When trigonal Sn4InNi2Au (No. 164) (-0.5% (11-20) biaxial strain) is calculated with r²SCAN+SOC, the computed bandgap energy is 0.00 eV.
When orthorhombic Al4GaY2Si (No. 38) (+0.75% (001) biaxial strain) is calculated with DFT (PBEsol), the computed bandgap energy is 0.00 eV.
Experiment gives unstrained Ga2La (P6/mmm) a band gap of 0 eV (a metal, no gap). When hexagonal Ga2La (No. 191) (+2% axial strain along [1-100] at fixed cross-section) is calculated with HISS, the computed bandgap energy is 0.00 eV.
We ran hybrid DFT (HSE06) on NbV7B8 (C2) and found that its computed bandgap energy is 0.00 eV.
We ran DFT (PBEsol) on W2O5 (C2/c) (-2% biaxial strain in the (001) plane) and found that its computed bandgap energy is 0.00 eV.
As measured, unstrained SiC (8-layer polytype, P63mc) has a band gap of 2.8 eV (optical). When 8H-SiC (P63mc) (-0.8% biaxial strain in the (11-20) plane) is calculated with DD-PBE0, the computed bandgap energy is 2.59 eV.
We ran hybrid DFT (HSE06) on tetragonal In5CoLa (No. 123) (+2.25% shear deformation between [100] and [001]) and found that its computed bandgap energy is 0.00 eV.
We ran hybrid DFT (HSE06) on YAu4Ga (Cmmm) (on the lattice of YCu4Ga) and found that its computed bandgap energy is 0.00 eV.
When triclinic ordered Al0.5In0.5Te0.5S2.5 (No. 1) is calculated with DFT (r2SCAN), the computed bandgap energy is 1.83 eV.
We ran PBE0 on tetragonal CrLaCl2F4 (No. 139) (ferromagnetic (101) planes stacked antiferromagnetically) and found that its computed bandgap energy is 5.23 eV.
We ran hybrid DFT (HSE06) on monoclinic Ag2SrTe2 (No. 15) and found that its computed bandgap energy is 1.82 eV.
When rhombohedral Zn5Be2S7 (No. 160) is calculated with evGW0@r²SCAN, the computed bandgap energy is 4.13 eV.